crystal & symmetry & system & method & remark & result & experiment \\
\hline
scheelite-type zirconium germanate & - & - & vdW-DF & doubtful & orientationally averaged effective hole mass (harmonic average) 1.555 m0 & - \\
monoclinic manganese iron cobalt germanide MnFe$_5$CoGe & P2/m, #10 & +3% biaxial strain in (100), no Poisson relaxation & r2SCAN meta-GGA & - & spin polarization near the Fermi level -38.83 %; max. atomic spin moment m$_s$ 3.055 μ_B; strain-induced change in total energy 24.58 meV atom⁻¹; avg. in-plane stress (+ = tension) 10.17 GPa & - \\
orthorhombic intermetallic Cd$_4$Co & Ibam, #72 & - & HSE12 & - & DOS within ~0.2 eV of E$_F$ 0.277 states/eV per atom; spin polarization near the Fermi level -11.42 %; max. atomic spin moment m$_s$ 1.748 μ_B & - \\
monoclinic Y$_6$SiGe$_5$ & C2, #5 & - & GAM & - & V/N 22.4 Å³/atom & - \\
orthorhombic magnesium vanadium oxide MgV$_2$O$_4$ & Cmcm, #63 & (010)-layered antiferromagnetic order & BEEF-vdW & - & net spin moment 0.00 μ_B/atom & - \\
monoclinic gold monoselenide (AuSe) & C2/c, #15 & - & PET-OMat-S (machine-learned potential) & - & V/N 23.7 Å³/atom & AuSe (C2/m): volume = 23.02 Å³/atom (diffraction) \\
orthorhombic ordered Hf$_{1.5}$Ti$_{0.5}$Fe & Amm2, #38 & - & r2SCAN meta-GGA & doubtful & V/N 17.1 Å³/atom & - \\
tetragonal potassium cobalt sulfide KCo$_2$S$_2$ & I4/mmm, #139 & - & r2SCAN+rVV10 & - & ΔH$_f$ -0.80 eV atom⁻¹ & - \\
rhombohedral rhodium gallium germanide Rh$_4$Ga$_3$Ge & R3, #146 & - & optPBE-vdW & doubtful: it includes the strain energy of another functional's geometry & ΔH$_f$ -0.52 eV atom⁻¹ & - \\
monoclinic Rb$_2$K$_2$AgAuAs$_2$ & Pm, #6 & - & HSE06 hybrid DFT & - & ΔH$_f$ -0.49 eV atom⁻¹ & - \\
monoclinic yttrium gallium aluminum nitride Y$_4$GaAlN$_6$ & C2/m, #12 & - & DFT (PBEsol) & - & average electron effective mass 0.31 m0 & - \\
rhombohedral ordered GaSe$_{0.5}$S$_{0.5}$ & R3m, #160 & ε$_{biax}$ = +1% in the (0001) plane & PET-OMat-S+D3(BJ) (machine-learned potential) & - & strain-induced change in total energy 1.764 meV atom⁻¹; avg. in-plane stress (+ = tension) 1.195 GPa & - \\
Cs6AgAuSe2 & P-6m2 & - & AM05 & - & V/N 56.8 Å³/atom & - \\
rhombohedral Ni$_2$AsI & R3m, #160 & 1 GPa & r2SCAN+rVV10 & - & lattice parameter a 3.677 Å; unit-cell parameter c 20.06 Å; theoretical density 6.769 g/cc; mean NN distance 2.354 Å; shortest As–neighbor distance in the first coordination shell 2.306 Å; distance from arsenic to the furthest atom in its first coordination sphere 2.307 Å & - \\
Pd8Sn3 & C2/m & +3% uniaxial strain along [100] & PET-OMAD-S (machine-learned potential) & - & V/N 15.9 Å³/atom & - \\
GeIrSi & Pnma & - & PET-OMat-S (machine-learned potential) & without LO-TO splitting & ω$_{max}$(Γ) 420 cm⁻¹ & - \\
tetragonal intermetallic Sc$_5$Ru$_4$In & P4/mmm, #123 & - & HSE06 hybrid DFT & - & ΔH$_f$ -0.74 eV atom⁻¹ & - \\
ε-tantalum nitride & P-62m, #189 & - & r2SCAN meta-GGA & - & lattice parameter a 5.210 Å; unit-cell parameter c 2.913 Å; theoretical density 14.18 g/cc; mean NN distance 2.085 Å & a = 5.191, c = 2.906 Å (ε, hexagonal), density = 14.36 g/cm³ (hexagonal, theoretical density) \\
Ba2Zn7Cd & P-4m2 & -1% uniaxial strain along [110] & SevenNet-0 (machine-learned potential) & - & strain-induced change in total energy 0.123 meV atom⁻¹; uniaxial stress σ (positive in tension) -0.168 GPa & - \\
CIF3 & Cmc21 & - & HSE06+D3 & - & calculated lowest direct band-gap energy E$_{dir}$ 4.711 eV & - \\
trigonal Ba1 Fe1 O6 Se1 & P312 & - & rSCAN & doubtful: it includes the strain energy of another functional's geometry & ΔH$_f$ -1.63 eV atom⁻¹ & - \\
monoclinic hafnium titanium selenide Hf$_2$TiSe$_6$ & C2/m, #12 & uniaxial strain ε = +1% along [010] & HSE06+D3 & - & calculated band gap E$_g$ 0.68 eV & - \\
rhombohedral HgIn$_4$P$_4$Te & R3m, #160 & - & MACE-MPA-0 (machine-learned potential) & - & ΔH$_f$ -0.19 eV atom⁻¹ & - \\
rhombohedral indium gallium magnesium oxide InGaMgO$_4$ & R3m, #160 & ε$_{biax}$ = +0.8% in the (0001) plane & optB88-vdW & - & average electron effective mass 0.23 m0 & - \\